First-principles data

With rVV10, we obtain for C8H4N2S2 in P21/c, No. 14 (at p = 4 GPa) an electron effective mass m* of 3.66 m0.
With rev-vdW-DF2, we obtain for Sc2AlInS6 in Cm, No. 8 an electron effective mass m* of 0.53 m0.
Calculations on Ta6PdPt in Pm-3, No. 200 with PBEsol+DMFT yield a maximum PM-phase persistent d-shell moment of 0.003 μB, a highest instantaneous on-site magnetic moment of the d electrons of 0.888 μB and a quasiparticle mass enhancement 1/Z of 1.004.
With OFR2, we obtain for SrCuSCl in P4/nmm, No. 129 a mh* (harmonic average over directions) of 1.407 m0.
With AM05, we obtain for Al2SeS in P2/m, No. 10 a ΔEf of -0.63 eV per atom.
With r²SCAN, we obtain for RbAu2As in Cmcm, No. 63 a ΔEf of -0.42 eV per atom.
Calculations on NiAg6 in R-3m, No. 166 with PET-OMat-S (machine-learned potential) yield a volume per atom of 16.8 Å^3/atom.
Calculations on AsOF in Cc, No. 9 (+2% equibiaxial strain in (100)) with rVV10 yield a volume per atom of 17.0 Å^3/atom.
With r²SCAN, we obtain for Ga2B4AsSb5 in Pmm2, No. 25 a volume per atom of 20.5 Å^3/atom.
With LAK, we obtain for Mg4ScAg5 in P4/mmm, No. 123 an optical reflectance for 589 nm light of 60.10 %, an index of refraction at 589 nm of 1.740, an extinction coefficient at 589 nm of 3.152, an index of refraction at 193 nm of 0.879 and an extinction coefficient at 193 nm of 1.533.
Experimentally, Ba2BiTaO6 (R-3) has a band gap of 3.2 eV (film, 40 nm, optical absorption). With GGA-PBEsol, we obtain for monoclinic Ba2BiTaO6 (+1% uniaxial strain parallel to [100]) a calculated bandgap energy of 2.39 eV.
Calculations on BaNbSbO6 in P312, No. 149 with LDA yield a calculated bandgap energy of 2.36 eV.
In experiments on KMnCl3 (tetragonal perovskite), the density is 2.67 g/cm³ (flotation in toluene). Calculations on cubic KMnCl3 with HSE yield a lattice parameter a of 5.040 Å, a calculated density of 2.599 g/cm³, a mean distance to the closest neighbouring atom of 2.729 Å, a shortest Cl–neighbor distance in the first coordination shell of 2.520 Å and a maximum first-shell Cl–neighbour separation r_max of 2.520 Å.
With GGA-PBEsol, we obtain for RbZn4As3 in P4/mmm, No. 123 (+0.5% equibiaxial strain in (001)) an elastic strain energy of 0.252 meV atom⁻¹ and an average in-plane stress (σxx + σyy)/2 (tensile > 0) of 0.434 GPa.
With HSE, we obtain for Sc6Zn4CdSi in Cmmm, No. 65 a calculated bandgap energy of 0.00 eV.
With HSE, we obtain for CaZrPb2O6 in F-43m, No. 216 (lattice parameters set to CaTiPb2O6 values) a mean distance to the closest neighbouring atom of 2.174 Å and a ⟨d⟩ from the Zr site to its 6 NNs of 1.997 Å.
Calculations on AlZnSbO in P4/nmm, No. 129 with mBEEF yield a calculated bandgap energy of 0.00 eV.
Calculations on YRhZn4 in F-43m with HLE17 yield a median energy of optical excitations of 1.563 eV.
Calculations on Ni2Cu4Al9 in P-3m1 with HSE yield a DOS within ~0.4 eV of EF of 0.182 states/eV per atom.
Calculations on ScSeF in P63mc with PET-MAD-S 1.6 (machine-learned potential) yield a second-order elastic constant C44 of 43.61 GPa, a Poisson's ratio from the Hill-averaged bulk and shear moduli of 0.260, an isotropic aggregate VP of 5.607 km/s, a shear sound speed (polycrystalline) of 3.193 km/s and a Debye temperature from elastic wave velocities of 405.2 K.
Calculations on BaIrCu2 in R-3m with r²SCAN yield a volume per atom of 21.6 Å^3/atom.
Experimentally, unstrained Mn4N (Pm-3m) has a saturation moment per atom of 0.2 μB. Calculations on Mn4N in Pm-3m, No. 221 (+1.6% axial strain along [111] at fixed cross-section) with LDA yield a total magnetic moment per atom of 0.32 μB/atom.
Calculations on Ba2RuCoO6 in Fm-3m, No. 225 with GGA-PBEsol yield a bulk modulus of 158 GPa.
With GGA-PBEsol, we obtain for GeSi7C2 in Imm2, No. 44 (at p = 1.5 GPa) a volume per atom of 15.3 Å^3/atom.